Computed values

compound, space group, system, theory, remark, result, experiment
otherwise uncovered (10-10) surface of GaN, -, "reaction C2H5* + H* → C2H6(g) (recombinative desorption) at two bonded surface atoms (Ga-C2H5 and N-H), slab model with a 1.32 nm² lateral cell", rev-vdW-DF2//r2SCAN+rVV10, not checked against measurements, "ΔE to the non-interacting products (reaction energy) 1.57 eV; reaction energy, final state = products on the surface before desorption 1.26 eV; product desorption energy 0.31 eV", -
"one potassium atom on an unsupported, defect-free monolayer of 1T-PtSe2", -, "landing site, 48 atoms in the sheet supercell", HSE06+rVV10 on r2SCAN+rVV10 geometries, the spin state depends on the k-mesh, "top filled electronic level, measured from the vacuum level on the side where the atom sits -3.58 eV; lowest unoccupied level relative to vacuum on the atom side -3.00 eV", -
non-crystalline Ga-Zn oxide of metal composition Ga:Zn = 2:1, -, "Zn atom (neighbours O at 1.94, 1.98, 2.05, 2.22 and 2.27 Å; nearest metal Ga at 3.12 Å; 3.34 Å from the defect) at an O vacancy holding one H (charge 0; as H on metal; the missing O was bonded to 2 Ga and 1 Zn; nearest metals Ga at 1.6 Å, Ga at 1.8 Å, Zn at 2.1 Å, Ga at 3.2 Å and Ga at 3.3 Å)", HSE06 on r2SCAN geometries, a learned potential made the glass; this form is never the stable one in HSE06, N_s↑ − N_s↓ in the atom's PAW sphere 0.003 electrons; p-electron spin moment of the atom within its PAW sphere 0.003 electrons; d spin density integrated over the atom's PAW sphere 0.003 electrons, -
"Si(111):H with one H on every top-layer Si atom, after uptake of 2.6 HCl per nm²", -, "periodic surface cell, 1.15 nm² in area", r2SCAN+rVV10, "a rebuilt layer, which a real surface needn't reach; from a provisional projection", bond-averaged H-Si ICOHP for added H atoms with Si coordination number 1 -6.12 eV; mean H-Si bond order (ICOBI) for added H bonded to 1 Si 0.92, -
gaseous Si(OH)3, -, -, ωB97M-V//PBE0-D3(BJ), -, spin multiplicity of the ground state 2, -
monoclinic hafnium oxide, P2_1/c, "Re-for-Hf substitution (Re_{Hf}), total spin moment of 3 μB in the -2 charge state and 2 μB in the -3 charge state, with a metastable structure in the -3 charge state", DD-r2SCAN, one charge is never the lowest (negative U); the spin is unsure; such values missed their lab check, "lattice relaxation energy in charge state -2, starting from the relaxed structure of charge state -3 0.99 eV; Huang–Rhys factor in charge state -2, starting from the geometry of charge state -3 33; effective vibrational quantum ħΩ at charge -2 along the generalized coordinate Q between charge states -2 and -3 24 meV; lattice relaxation energy in charge state -3, starting from the relaxed structure of charge state -2 0.83 eV; Huang–Rhys factor in charge state -3, starting from the geometry of charge state -2 29; effective vibrational quantum ħΩ at charge -3 along the generalized coordinate Q between charge states -2 and -3 22 meV", -
amorphous In2O3, -, "O atom (bonded to 3 In; 1.64 Å from the defect) at interstitial H (charge +1; as a hydroxyl; nearest metals In at 2.5 Å, In at 2.5 Å, In at 2.7 Å, In at 2.8 Å and In at 2.9 Å)", HSE06 on r2SCAN geometries, such values missed their lab check; a learned potential made the glass, electric quadrupole coupling constant C_Q of the O-17 nucleus 4.05 MHz, -
free pair of neutral titanium and bromine atoms, -, "collision: head-on, energy: CM frame, electronic state: lowest found", scalar-relativistic ωB97M-V, not checked against measurements, r_min at 1 eV 1.778 angstrom; r_min at 3 eV 1.704 angstrom; r_min at 10 eV 1.546 angstrom; r_min at 30 eV 1.328 angstrom; r_min at 100 eV 1.045 angstrom; r_min at 300 eV 0.795 angstrom, -
amorphous SiO2 surface bearing 4.1 OH groups per nm², -, "MoO2Cl2 adsorbed on a full inhibitor layer of butyltrihydroxysilane (bound by Si(nBu)(OH)3 + H* → SiC4H11O2* + H2O; 2.8 per nm²), A = 1.45 nm², P = 10 Pa", transition-state theory on optB88-vdW//r2SCAN+rVV10, not checked against measurements; one patch of a glass that a learned potential made; the slab has a lower form; with estimated vibrations, "log10 θ_eq of the intact molecule at 400 °C, neglecting reactions -6.1", -
hexagonal boron nitride, -, Zn interstitial (Zn_{i}), DFT-HSE06, a lower state may be missing; this method missed its lab check on levels, ZPL energy for hole capture by the 0 charge state 2.97 eV; lattice relaxation energy for hole capture by the 0 charge state 0.66 eV; mean phonon energy ħω for hole capture at q = 0 78 meV; lower-bound Huang-Rhys factor for capture of a hole by the defect with charge 0 8.5; classical NMP hole-capture barrier (initial charge state 0) 2.00 eV; PL band maximum ħω_max for radiative capture of a VBM hole in charge state 0 2.31 eV, -
gas-phase electron-impact dissociative ionization e + Ru(OH)2 → Ru(OH)⁺ + OH + 2e, -, -, r2SCAN-D4//ωB97X-D3(BJ), not checked against measurements, 0 K thermochemical threshold energy 11.71 eV, -
gaseous Hf(vinyl)(OMe)3⁺, -, "doublet, cation of: trimethoxo(vinyl)hafnium", ωB97X-D3(BJ), -, zero-point energy correction 4.483 eV, -
SiBrI(a) → SiBr(a) + I(a) on the Si-terminated (10-12) face of TaSi2, -, -, rev-vdW-DF2, this method missed its lab check, forward activation barrier from the adsorbed reactant 0.02 eV, -
bare RuAl(110), -, "surface Ru atom (bonded to 6 Al and 4 Ru, and to 2 Cl of the adsorbate; 0.1 Å above the adsorbate-free surface's top heavy atom) beside reacted Si2Cl6 (split into Cl3Si2 (on Ru) and 3 × Cl (on Al and Ru)), coverage 1.00 per nm²", PBEsol ΔSCF on r2SCAN+rVV10 geometries, "its lab check passed, but had no case like this; other products may be lower", binding energy offset of the ruthenium 3d5/2 photoemission peak from the substrate's own peak 0.30 eV, -
nonpolar o-phase (Pbcn) ZrO2 (110) film with 3 layers of metal ions and vacuum on both sides, -, "clean slab, indexed to a 5.0 × 5.6 × 5.2 Å bulk cell", r2SCAN+rVV10, not checked against measurements; the Pbcn crystal isn't quite a minimum; it may have no barrier to the lower form; only metastable, surface energy per unit area (mean of both faces) 1.6 J m-2; energy above the bulk monoclinic (P21/c) polymorph 810.8 meV per cation; relative energy (vs. this slab's lowest-energy structure found) 12 meV per cation; magnitude of the vacuum-level step across the film 0.01 eV, -
Si4O5N2/Si(001), -, "Si dangling bond (backed by three Si, a model of the Pb1 centre) near the interface, 1.1 Å on the silicon side of interface no. 2", DFT-HSE06, one site in one model; this method failed its lab check, "Hubbard U of the defect level, U_eff, with q = 0 as the middle charge state 1.00 eV", -
gas-phase reaction AlBr3(NH3) → AlBr3 + NH3, -, -, a collision-limit estimate on ωB97M-V//PBE0-D3(BJ), not checked against measurements, "log10 k_∞ (s⁻¹), upper bound, 200 °C 0.7; log10 k_∞ (s⁻¹), upper bound, 300 °C 3.6; log10 k_∞ (s⁻¹), upper bound, 400 °C 5.6", -
Sc3Ni2Si3, Cmcm, lattice constants ordered as a < b < c, DFT-r2SCAN, -, unit-cell parameter a 3.966 angstrom; unit cell dimension b 9.631 angstrom; cell parameter along the c axis 13.075 angstrom, "a = 3.981, b = 9.688, c = 13.111 Å (diffraction, on the paper's own axes)"
amorphous InGaZnO4, -, "O atom (bonded to 1 In, 1 Ga and 1 Zn; 2.22 Å from the defect) at interstitial H (charge -1; as a hydroxyl; nearest metals In at 2.5 Å, In at 2.5 Å, In at 2.6 Å, Zn at 2.9 Å and Ga at 3.1 Å)", HSE06 on r2SCAN geometries, "such values missed their lab check; a learned potential made the glass; metals trap two of the electrons, and in HSE06 such forms are almost never as stable as charge +1; includes a lasting rearrangement of the glass", electric quadrupole coupling constant C_Q of the O-17 nucleus 4.60 MHz, -
bare Ru(0001) surface, -, "(2,4-dimethylpentadienyl)(ethylcyclopentadienyl)ruthenium adsorbed on a full inhibitor layer of butanethiol (bound by BuSH → C4H9S* + ½ H2; 5.7 per nm²), less one molecule per cell,, 1.57 nm² of surface per supercell", r2SCAN+rVV10, not checked against measurements, "adsorption energy for molecular (undissociated) adsorption, negative if favorable -0.63 eV", -
NH3* dissociation to NH2* + H* at the (321) surface of molybdenum, -, -, non-spin-polarized r2SCAN+rVV10//rev-vdW-DF2 in VASP, the same calculation in rev-vdW-DF2 missed its lab check; these minima needn't be the lowest, forward barrier height from the neighbouring reactant-side minimum to the transition state 0.616 eV; transition-state energy relative to the local minimum just after it on the reaction path 2.095 eV, -
hydrogenated amorphous silicon carbonitride (SiCN:H) with 39% H (modelled as Si36N22C28H54), -, "reaction Si-CH3 + H2S → Si-SH + CH4 of one molecule with one Si-CH3 bond, at one 1.88 Å bond picked for a low transition state, with the attacked Si bonded to 1 N and 3 C, and the leaving C to 3 H and 1 Si at angles of 106°, 112° and 116° to the bond", r2SCAN+rVV10, "barely checked against measurements; the glass is a bond-switching model; probably about 0.2 eV too low, to judge by coupled cluster on molecules", E(TS) − E(free molecule) − E(empty glass) 1.56 eV; energy barrier relative to the most stable pre-reaction complex at the bond 1.97 eV, -
"H_i defect in amorphous Ga-Zn oxide, cation ratio Ga:Zn = 5:1", -, "174-atom supercell, sample 2", DD-PBE0, a learned potential made the glass; not checked against measurements, "charge transition level ε(+1/-1) below the CBM using the lowest-energy site of each charge state (-1 state restricted to the hydride) 0.40 eV; CTL (+1/-1) depth from the CBM, most stable site at each charge 0.57 eV", -
indium phosphide, -, "Ag-for-In substitution (Ag_{In}), defect charge -2, concentration 1e20 cm⁻³, carrier-phonon scattering not included", HSE06 (partly with r2SCAN force constants) + T-matrix and Boltzmann transport, the same calculation in r2SCAN missed its lab check on dopants that give free carriers; the defect's scattering is probably a little low; the change in the bonds probably reaches beyond the atoms calculated, "average phonon-defect relaxation rate 1/τ at 0.5 THz, force-constant change only 0.027 ns⁻¹; average phonon-defect relaxation rate 1/τ at 1 THz, force-constant change only 0.76 ns⁻¹; average phonon-defect relaxation rate 1/τ at 1.5 THz, force-constant change only 27 ns⁻¹; average phonon-defect relaxation rate 1/τ at 2 THz, force-constant change only 48 ns⁻¹; average phonon-defect relaxation rate 1/τ at 3 THz, force-constant change only 45 ns⁻¹", -